At the GGA-PBE level, Li4Cd2SiGeO8 in Pm (remark: doubtful: it includes the strain energy of another functional's geometry) shows an enthalpy of formation of -2.0 eV atom⁻¹. According to GGA-PBEsol, potassium hexafluorostannate in P$\bar{3}$m1, #164 has an enthalpy of formation of -2.8 eV atom⁻¹. At the r²SCAN level, rock-salt hafnium carbide shows an enthalpy of formation of -1.1 eV atom⁻¹. As measured, it has a formation enthalpy of -230.3 kJ/mol (B1, 298 K). At the MACE-MPA-0 (machine-learned potential) level, InP$_{2}$Tl in P4/mmm, #123 shows an enthalpy of formation of 0.2 eV atom⁻¹. At the GGA-PBE level, KLaZrTiO6 in P2/m shows an enthalpy of formation of -3.1 eV atom⁻¹. At the r²SCAN level, NbMo3S4Se4 in Pm (remark: doubtful: it includes the strain energy of another functional's geometry) shows an enthalpy of formation of -0.9 eV atom⁻¹. According to TPSS, Nb$_{3}$S$_{8}$Sn in R3m, #160 (remark: doubtful: it includes the strain energy of another functional's geometry) has an enthalpy of formation of -0.7 eV atom⁻¹. At the GGA-PBE level, B$_{2}$Ga$_{3}$P$_{5}$ in R3m, #160 shows an enthalpy of formation of -0.2 eV atom⁻¹. According to r²SCAN, BiCl$_{12}$Cs$_{4}$V in R$\bar{3}$m, #166 (remark: doubtful: it includes the strain energy of another functional's geometry) has an enthalpy of formation of -1.7 eV atom⁻¹. At the r²SCAN level, IrNbS in Pmn21 (remark: doubtful: it includes the strain energy of another functional's geometry) shows an enthalpy of formation of -0.5 eV atom⁻¹. According to GGA-PBE, Ni3Ga2Sn2 in Cm has an enthalpy of formation of -0.2 eV atom⁻¹. According to GGA-PBE, MgZn2O3 in P3m1 (P3m1 order with 33% unlike pairs) has an enthalpy of formation of -1.8 eV atom⁻¹. At the r2SCAN+rVV10 level, Ga$_{2}$PSb in P$\bar{4}$m2, #115 shows an enthalpy of formation of -0.3 eV atom⁻¹. At the GGA-PBE level, GeNi$_{4}$Si in P$\bar{6}$m2, #187 (remark: doubtful: it includes the strain energy of another functional's geometry) shows an enthalpy of formation of -0.3 eV atom⁻¹. At the GGA-PBEsol level, NbW3CN3 in Cm shows an enthalpy of formation of -0.6 eV atom⁻¹. At the GGA-PBE level, AlLa$_{2}$LuO$_{6}$ in Pm, #6 shows an enthalpy of formation of -3.3 eV atom⁻¹. According to PBEsol+D3(BJ), AsIn$_{4}$PSb$_{2}$ in Pm, #6 has an enthalpy of formation of -0.1 eV atom⁻¹. At the GGA-PBE level, HfZrGe2O8 in I-4m2 shows an enthalpy of formation of -2.5 eV atom⁻¹. According to rev-vdW-DF2, GeSiCSn in R3m has an enthalpy of formation of 0.4 eV atom⁻¹. At the LAK level, NbO$_{4}$W in Cmmm, #65 (remark: doubtful: it includes the strain energy of another functional's geometry) shows an enthalpy of formation of -2.3 eV atom⁻¹. According to LDA, CdMgS2 in P-6m2 (remark: doubtful: it includes the strain energy of another functional's geometry) has an enthalpy of formation of -0.8 eV atom⁻¹. At the LDA level, AsCu$_{3}$Se$_{4}$ in I$\bar{4}$2m, #121 (remark: doubtful: it includes the strain energy of another functional's geometry) shows an enthalpy of formation of -0.1 eV atom⁻¹. Measurements on it find a formation enthalpy of -150 kJ/mol (at 298 K, by electromotive force measurements). According to GGA-PBE, AlC$_{4}$SiTi$_{6}$ in P$\bar{6}$m2, #187 (remark: doubtful: it includes the strain energy of another functional's geometry) has an enthalpy of formation of -0.9 eV atom⁻¹. At the GGA-PBEsol level, C$_{3}$Si in P3m1, #156 shows an enthalpy of formation of 0.4 eV atom⁻¹.